Simulation summary

With rVV10, we obtain for CoI3 in R-3 (at 3 GPa) a lowest Γ-point phonon frequency excluding acoustic modes (imaginary reported as negative) of 66.20 cm^-1.

Calculations on intermetallic La2InCu in Fm-3m with DFT-PBEsol yield a lowest Γ-point phonon frequency excluding acoustic modes (imaginary reported as negative) of 21.72 cm^-1.

With OFR2, we obtain for intermetallic YRhPdZn in F-43m a ΔE_f of -0.64 eV/atom.

Calculations on BiIn2S6Sb in Pmn21 with GW (G0W0 from HSE06) yield a calculated energy gap of 2.55 eV.

With AM05+U, we obtain for BeCd2SeTe3Zn in Amm2 a conduction-band effective mass of 0.11 m₀.

Calculations on CsMgAgS2 (cesium magnesium silver sulfide) in Cmme (biaxially strained by +3% in the (010) plane) with r²SCAN+D3(BJ)-ATM+SOC yield a strain energy per atom of 7.525 meV per atom and an average in-plane stress (tensile positive) of 1.423 GPa.

Calculations on Ba2RuRhGe2 (barium ruthenium rhodium germanide) in P-4m2 with DFT (r2SCAN) (remark: doubtful: it relaxed to a cell whose proportions differ from the given one's by over 8%) yield a mean atomic volume of 29.3 Å³/atom.

With DFT (r2SCAN), we obtain for KSSb in P21/m a theoretical density of 3.033 g/cm³, a mean NN distance of 2.626 Å, an a-axis lattice constant of 6.357 Å, a lattice parameter b of 4.432 Å, a lattice constant c of 7.577 Å and a lattice angle β of the conventional cell of 98.31 deg.

With PET-OMat-S (machine-learned potential), we obtain for AsBIn2N2 in P3m1 a lowest Γ-point phonon frequency excluding acoustic modes (imaginary reported as negative) of -258.2 cm^-1.

With hybrid DFT (HSE06), we obtain for Ba4PtP in P2/m (+1% biaxial strain in the (010) plane, other dimensions held) a lowest Γ-point phonon frequency excluding acoustic modes (imaginary reported as negative) of 46.52 cm^-1.

Calculations on CHfSeZr in R3m with GAM yield a ΔE_f of -0.61 eV/atom.

With DD-r²SCANH, we obtain for GaAl4N5 (gallium aluminum nitride) in Imm2 a calculated minimum direct band gap of 5.338 eV.

Calculations on intermetallic RhAg4 in I4/m with hybrid DFT (HSE06) yield a mean atomic volume of 16.7 Å³/atom.

Calculations on intermetallic NbVW in P-3m1 with hybrid DFT (HSE06) yield a ΔE_f of -0.02 eV/atom.

Calculations on Mo3Al5 in Fmm2 with DFT-PBEsol (remark: doubtful: it relaxed to a cell whose proportions differ from the given one's by over 8%) yield a D(E) averaged from about 0.2 eV below to about 0.2 eV above E_F of 0.634 states/eV per atom, a Voigt–Reuss–Hill shear modulus of 51.85 GPa, an isotropic Young's modulus in the Voigt–Reuss–Hill (VRH) scheme of 140.0 GPa, a polycrystalline Poisson's ratio ν (Hill average) of 0.350, a polycrystalline P-wave velocity of 6.245 km s⁻¹ and a transverse acoustic velocity v_T in polycrystalline form of 2.999 km s⁻¹.

With hybrid DFT (HSE06), we obtain for Ca6S6Se2Zr in Fm-3m a ΔE_f of -2.17 eV/atom.

With DFT (LDA), we obtain for Ta2Ru2RhCo3 in C2/m a mean atomic volume of 12.8 Å³/atom.

Calculations on TbFe2B2 (terbium iron boride) in I4/mmm with PBEsol+DMFT yield a largest local d moment surviving at long times in the paramagnet of 0.440 μ_B, an instantaneous d-shell moment (maximum over sites) of 1.751 μ_B and a quasiparticle mass enhancement factor m*/m_b of 1.548.

With DFT (r2SCAN), we obtain for Mg2PN3 in Cmc21 (-1% biaxial strain in the (100) plane) an a-axis lattice constant of 9.780 Å, a lattice parameter b of 5.589 Å, a lattice constant c of 4.645 Å, a theoretical density of 3.181 g/cm³, a mean NN distance of 1.773 Å and a shortest bond length from N to its first coordination sphere of 1.614 Å. Measurements on Mg2PN3 (Cmc21) find a = 9.705 Å (powder X-ray diffraction, on the paper's own axes).

With SG4, we obtain for CdZnSe2 (cadmium zinc selenide) in Pmc21 a lowest Γ-point phonon frequency excluding acoustic modes (imaginary reported as negative) of 33.71 cm^-1.

Calculations on Al2InP2Sb in P3m1 (biaxially strained by +1.2% in the (0001) plane) with PET-OMAD-S (machine-learned potential) yield a mean atomic volume of 24.8 Å³/atom.

With hybrid DFT (HSE06), we obtain for Be2HgZnTe4 in P3m1 an a-axis lattice constant of 4.208 Å, a lattice constant c of 14.10 Å, a theoretical density of 6.101 g/cm³ and a mean NN distance of 2.541 Å.

Calculations on GeSeSnTe in R-3m with DFT-PBEsol yield a c33 of 84.91 GPa, a c44 of 58.37 GPa, a polycrystalline Poisson's ratio ν (Hill average) of 0.226, a polycrystalline P-wave velocity of 4.076 km s⁻¹, a transverse acoustic velocity v_T in polycrystalline form of 2.427 km s⁻¹ and a Debye temperature Θ_D from the average sound velocity of 270.0 K.

With vdW-DF3-opt2, we obtain for AgTlTe in P4/nmm (remark: doubtful: it includes the strain energy of another functional's geometry) an energy per atom referenced to the Pnma structure of 15.81 meV per atom.

Calculations on HgPb3S3Se in Pmmm with DFT-PBEsol yield a compression modulus of 61 GPa.

With r²SCAN0+SOC, we obtain for Bi3SbO2Se4 in Cm a calculated energy gap of 1.52 eV.

With DFT (r2SCAN), we obtain for Ca6HfS6Se2 in Fm-3m a theoretical density of 3.406 g/cm³, a mean NN distance of 2.735 Å, an a-axis lattice constant of 11.45 Å, an avg. distance from S to its 5 NNs of 2.818 Å and an avg. distance from Se to its 5 NNs of 2.862 Å.

Calculations on bismuth thiobromide in P21/m (+1.6% equibiaxial strain in (100), other strain components zero) with rVV10 (remark: without LO-TO splitting) yield a top zone-centre optical mode of 242 cm^-1. When BiSBr (Pnma) is measured, the highest zone-centre phonon is 287 cm⁻¹ (at room temperature, by Raman spectroscopy, on crystals).

Calculations on intermetallic HfPtNi2 in P4/mmm with PBEsol+DMFT yield a largest local d moment surviving at long times in the paramagnet of 0.039 μ_B, an instantaneous d-shell moment (maximum over sites) of 1.011 μ_B and a quasiparticle mass enhancement factor m*/m_b of 1.169.

With DFT (r2SCAN), we obtain for LaHg3Al in I4mm (+1% biaxial strain in the (001) plane, other dimensions held) a D(E) averaged from about 0.2 eV below to about 0.2 eV above E_F of 0.404 states/eV per atom, a strain energy per atom of 2.265 meV per atom and an average in-plane stress (tensile positive) of 1.448 GPa.

Calculations on intermetallic Ta2V2W3 in R-3m with DFT (LDA) yield a mean atomic volume of 15.1 Å³/atom.

With mBEEF, we obtain for WMn2Si (tungsten manganese silicide) in Fm-3m a calculated energy gap of 0.00 eV.